{"formula": "Pt₂GeSi (110)", "sg": "P4mm, tetragonal", "case": "film thickness 4.9 Å", "xc": "PBEsol", "electron work function [eV]": 4.85}
{"formula": "ZrTiNbN₃ (010)", "sg": "Imm2, orthorhombic", "case": "film thickness 6.6 Å", "xc": "PBEsol", "electron work function [eV]": 2.68}
{"formula": "HfNbO₄ (100)", "sg": "Pmmn, orthorhombic", "case": "film thickness 5.4 Å", "xc": "PBE", "electron work function [eV]": 3.32}
{"formula": "hexagonal graphite (carbon)", "case": "ultrathin sheet, 2 monolayers", "xc": "vdW-DF2", "remark": "doubtful", "electron work function [eV]": 4.54, "experimental value": "C (graphene, P63/mmc): work function = 4.34 eV (monolayer, film)"}